Computed values

Task: estimate the r2SCAN result for CdBeSSe (Pmn21) (+2.4% biaxial strain in the (001) plane).
Answer: lowest optical-branch frequency at the BZ center (negative for an imaginary mode) 49.57 cm-1, direction-averaged optical dielectric constant 5.626 and orientationally averaged refractive index in the long-wavelength limit 2.372

Task: estimate the DD-r2SCANH result for O8PtS2 (C2/m, No. 12).
Answer: computed band gap 5.29 eV

Task: estimate the PBEsol result for Ti4AgAl3 (I4/mmm).
Answer: B_0 122 GPa

Task: estimate the HSE03 result for AsN6PZn4 (Cm, No. 8) (under biaxial strain of +1% in the (010) plane).
Answer: computed band gap 3.13 eV

Q: What does mBJ give for In2N4SiZn (I-42m, No. 121) (cell parameters taken from ZnIn2GeN4)?
A: The computed band gap is 1.71 eV.

Q: What does PET-OMAD-S (machine-learned potential) give for BeGa2SiN4 (I-42m)?
A: The lowest optical-branch frequency at the BZ center (negative for an imaginary mode) is 212.9 cm-1, the average lattice thermal conductivity at 300 K is 84.10 W/(m K), the phonon thermal conductivity κ_ph in the plane normal to c at 300 K is 87.90 W/(m K), the lattice thermal conductivity κ_L along c at 300 K is 76.50 W/(m K) and the mean phonon thermal conductivity κ_ph at 300 K, excluding phonon-isotope scattering is 91.67 W/(m K).

As measured, CaWO4 (I41/a) has a Young's modulus of 96 GPa. As measured, CaWO4 (scheelite, I41/a) has a shear modulus of 37.4 GPa (single crystal, 298 K, isotropic average). As measured, CaWO4 (tetragonal, I41/a) has a Poisson's ratio of 0.293 (295 K, Hill average of single-crystal elastic constants), a longitudinal speed of sound of 4.697 km/s (293 K, Hill average of measured adiabatic single-crystal elastic constants) and a transverse speed of sound of 2.466 km/s (293 K, Hill average of measured adiabatic single-crystal elastic constants).
Task: estimate the r2SCAN result for CaWO4 (P2/c).
Answer: VRH shear modulus G 36.80 GPa, Young's modulus (Voigt–Reuss–Hill average) 96.34 GPa, Poisson's ratio (Hill) 0.309, longitudinal acoustic velocity (polycrystalline average) 4.634 km s⁻¹ and aggregate shear-wave velocity V_S 2.437 km s⁻¹

Task: estimate the HSE06 result for AlGa2N2Sb (Cm, No. 8).
Answer: N(E) within ~0.2 eV of E_F 0.165 states/eV per atom

Q: What does r2SCAN give for Mg5OSe4 (Immm, No. 71)?
A: The computed lowest direct band-gap energy E_dir is 2.103 eV.

Experimentally, Br3Li7O2 (I4/mmm) has a = 4.035, c = 21.61 Å (diffraction).
Q: What does PBEsol give for Ruddlesden–Popper antiperovskite Br3Li7O2?
A: The a-axis lattice constant is 3.914 Å, the c lattice constant is 21.39 Å, the volumetric mass density is 3.247 g/cc and the average nearest-neighbor distance ⟨d_NN⟩ is 2.140 Å.

Q: What does r2SCAN+rVV10 give for NbPdSi (P-62m)?
A: The formation energy is -0.66 eV/atom.

Q: What does PET-MAD-S 1.6 (machine-learned potential) give for Br6CdCsSc (P312, No. 149)?
A: The average volume per atom is 38.7 A^3/atom.

Task: estimate the r2SCAN result for O4SbSc (Cmmm, No. 65) (under biaxial strain of -2% in the (010) plane).
Answer: computed lowest direct band-gap energy E_dir 2.686 eV

Task: estimate the HSE06 result for Fe2PbS4 (I4/m, No. 87) (remark: doubtful: two programs disagree under PBEsol).
Answer: c lattice constant 5.738 Å

Task: estimate the optB86b-vdW result for S5SnTeTi2 (P1, No. 1).
Answer: N(E) within ~0.2 eV of E_F 0.228 states/eV per atom

Task: estimate the PBEsol result for Be2Hg2Te7Zn3 (R3m, No. 160).
Answer: computed band gap 0.52 eV